First-principles data

Measurements on TaSe2 (R3m) at ambient pressure find a band gap of 0 eV (a metal, no gap). HISS gives 3R-TaSe2 [R3m] (at 4 GPa) a theoretical energy gap of 0.00 eV.
TPSS gives RbLiHgF$_{6}$ [P312, No. 149] a theoretical energy gap of 0.00 eV.